Mn$_6$Bi$_3$SeS$_2$ (space group C2/m) by DFT-r2SCAN => average volume per atom 21.3 A^3/atom
CsPS$_3$ (space group Immm) by PBEsol+D3(BJ) (remark: doubtful: it relaxed to a cell whose proportions differ from the given one's by over 8%) => average volume per atom 26.3 A^3/atom
Y$_3$C$_2$ (space group R$\bar{3}$m) by optB88-vdW => average volume per atom 21.0 A^3/atom
ZrMnCoGe (space group F-43m), -3% biaxial strain in the (001) plane by DFT-r2SCAN => average volume per atom 13.0 A^3/atom
Zn$_4$SnSiO$_8$ (space group F$\bar{4}$3m) by DFT-PBEsol => average volume per atom 10.6 A^3/atom
Sn$_4$AsI$_5$ (space group C2/m) by rev-vdW-DF2 => average volume per atom 38.7 A^3/atom
LiAgCu (space group Imm2) by DFT (LDA) => average volume per atom 13.3 A^3/atom
ordered In$_{0.6}$Ga$_{0.4}$As (space group R3m), biaxial ε$_∥$ = -1.5%, (0001) plane by DFT-r2SCAN => average volume per atom 25.6 A^3/atom
BAl$_3$P$_3$As (space group Pmm2) by GFN1-xTB (tight binding) => average volume per atom 19.0 A^3/atom
Hf$_2$TiS$_6$ (space group P$\bar{3}$m1), biaxial ε$_∥$ = +2%, (0001) plane by DFT (LDA) => average volume per atom 20.3 A^3/atom
WTiSi$_4$ (space group P4/nmm) by r2SCAN+SOC => average volume per atom 13.7 A^3/atom
zinc orthosilicate (space group P$\bar{3}$m1) by DFT-PBEsol => average volume per atom 10.6 A^3/atom; vs observed: Zn2SiO4 (R-3): volume = 12.52 Å³/atom (diffraction)